[DFT-LDA] BeZn2 (space group Amm2): volume = 11.4 Å³ per atom
[DFT-LDA] AuScTe2 (space group P-6m2, no. 187), pressure: 2 GPa: lattice constant a = 4.540 Å, lattice constant c = 20.04 Å, density = 6.920 g/cm³, mean distance to the nearest neighbour = 2.666 Å, mean distance from the Sc site to its first shell of neighbours = 2.716 Å
[DFT (PBEsol)] ferroelectric LiNbO3 (space group R3c): lattice constant a = 5.133 Å, lattice constant c = 13.81 Å, density = 4.674 g/cm³, mean distance to the nearest neighbour = 1.917 Å [experiment: a = 5.146, c = 13.859 Å (ferroelectric R3c, single crystal, hexagonal setting, single-crystal XRD), density 4644 kg/m³ (single crystal, 277 K)]
[DFT (PBEsol)] W2Mo2Ge3Si5 (space group Pm), +3% uniaxial strain along [010]: longest distance from W to its first shell of neighbours = 2.709 Å, mean transverse strain = -0.390 %